Band gap: calculated and measured

### CuAl2-type Zr2Ni
| source | value | notes |
|---|---|---|
| PW91 | 0.00 eV | calculated |
| SCAN+rVV10 | 0.00 eV | calculated |
| HISS | 0.00 eV | calculated |
| r²SCAN | 0.00 eV | calculated |
| GGA-PBEsol | 0.00 eV | calculated |
| DFT-LDA | 0.00 eV | calculated |
| WC | 0.00 eV | calculated |
| HSE | 0.00 eV | calculated |
| measured | 0 eV | a metal, no gap |

### CeRhIn5 (P4/mmm)
| source | value | notes |
|---|---|---|
| r²SCAN | 0.00 eV | calculated |
| GGA-PBEsol | 0.00 eV | calculated |
| PW91 | 0.00 eV | calculated |
| GGA-PBE | 0.00 eV | calculated |
| measured | 0 eV | a metal, no gap |

### Ba2MgB6O12 (R-3)
| source | value | notes |
|---|---|---|
| GW (G₀W₀@r2SCAN) | 8.55 eV | calculated |
| GGA-PBEsol | 5.07 eV | calculated |
| r²SCAN | 6.10 eV | calculated |
| HSE | 7.19 eV | calculated |
| vdW-DF2 | 5.27 eV | calculated |
| evGW0 | 8.91 eV | calculated |
| PBEsol+D3(BJ) | 5.07 eV | calculated |
| GGA-PBE | 5.20 eV | calculated |
| measured | 6.97 eV | optical gap, single crystal, UV transmission cut-off |

### La3Au3Sb4 (I-43d)
| source | value | notes |
|---|---|---|
| r²SCAN | 0.76 eV | calculated |
| evGW@r2SCAN | 1.07 eV | calculated |
| GGA-PBEsol | 0.57 eV | calculated |
| TASK | 0.90 eV | calculated |
| GW (G₀W₀@HSE06) | 1.11 eV | calculated |
| HSE | 0.91 eV | calculated |
| GGA-PBE | 0.59 eV | calculated |
| ωB97X | 4.40 eV | calculated |
| measured | 0.15 eV | polycrystal, optical reflectivity |

### Bi2CuO4 (P4/ncc)
| source | value | notes |
|---|---|---|
| r2SCAN+rVV10 | 1.26 eV | calculated |
| r²SCAN | 1.32 eV | calculated |
| HSE | 3.09 eV | calculated |
| GGA-PBEsol | 0.49 eV | calculated |
| r2SCAN+U+rVV10 | 1.75 eV | calculated |
| r2SCAN+U | 1.81 eV | calculated |
| measured | 1.8 eV | p-type |
| measured | 1.75 eV | - |
| measured | 1.48 eV | - |
| measured | 1.76 eV | optical gap, UV-vis absorption edge |

### beryl (Be3Al2Si6O18)
| source | value | notes |
|---|---|---|
| GGA-PBEsol | 5.40 eV | calculated |
| PBE0 | 8.00 eV | calculated |
| r²SCAN | 6.14 eV | calculated |
| GGA-PBE | 5.33 eV | calculated |
| HSE | 7.24 eV | calculated |
| DFT-LDA | 5.41 eV | calculated |
| BEEF-vdW | 5.02 eV | calculated |
| r2SCANh | 7.06 eV | calculated |
| measured | 8.9 eV | single crystal, 300 K, estimate from VUV reflection and luminescence excitation spectra |

### Er (P63/mmc)
| source | value | notes |
|---|---|---|
| LDA+U | 0.00 eV | calculated |
| PBEsol+SOC | 0.00 eV | calculated |
| BEEF-vdW | 0.00 eV | calculated |
| GGA-PBEsol | 0.00 eV | calculated |
| r²SCAN | 0.00 eV | calculated |
| HSE | 0.00 eV | calculated |
| HISS | 0.00 eV | calculated |
| DFT-LDA | 0.00 eV | calculated |
| measured | 0 eV | a metal, no gap |

### BaBiSe3 (P212121)
| source | value | notes |
|---|---|---|
| r2SCANh | 1.45 eV | calculated |
| r2SCAN+rVV10 | 0.93 eV | calculated |
| HSE | 1.20 eV | calculated |
| r²SCAN | 1.02 eV | calculated |
| measured | 0.9 eV | orthorhombic BaBiSe3 type, powder, 300 K, diffuse reflectance |

### CeNiAl4 (Cmcm)
| source | value | notes |
|---|---|---|
| r²SCAN | 0.00 eV | calculated |
| HSE | 0.00 eV | calculated |
| DFT-LDA | 0.00 eV | calculated |
| GGA-PBEsol | 0.00 eV | calculated |
| HSEsol+SOC | 0.00 eV | calculated |
| OFR2 | 0.00 eV | calculated |
| GGA-PBE | 0.00 eV | calculated |
| measured | 0 eV | a metal, no gap |

### Hg3AsS4Cl (P63mc)
| source | value | notes |
|---|---|---|
| PBE0 | 3.19 eV | calculated |
| HSE06, corrected for spin-orbit coupling | 2.53 eV | calculated |
| GGA-PBE | 1.60 eV | calculated |
| GGA-PBEsol | 1.38 eV | calculated |
| HSE06, on the r2SCAN structure | 2.33 eV | calculated |
| LC-ωPBE, on the r2SCAN structure | 7.17 eV | calculated |
| HSE | 2.28 eV | calculated |
| G₀W₀@r2SCAN, on the r2SCAN structure | 2.60 eV | calculated |
| measured | 2.41 eV | optical absorption |
| measured | 2.41 eV | optical gap, taken as an indirect gap, at room temperature, from a Tauc plot of absorption, on a single crystal |

### YbPd2Si2 (I4/mmm)
| source | value | notes |
|---|---|---|
| r2SCAN+rVV10 | 0.00 eV | calculated |
| r²SCAN | 0.00 eV | calculated |
| HSE | 0.00 eV | calculated |
| measured | 0 eV | ThCr2Si2 type, a metal, no gap |

### Ba2Cu2Cd2S5 (C2/m)
| source | value | notes |
|---|---|---|
| LDA+U | 1.20 eV | calculated |
| HSE | 2.16 eV | calculated |
| DD-r2SCANH with spin-orbit coupling | 1.89 eV | calculated |
| DFT-LDA | 0.99 eV | calculated |
| r²SCAN | 1.49 eV | calculated |
| HISS+SOC | 2.67 eV | calculated |
| GGA-PBEsol | 1.19 eV | calculated |
| mBEEF | 1.70 eV | calculated |
| measured | 2.21 eV | UV-vis diffuse reflectance |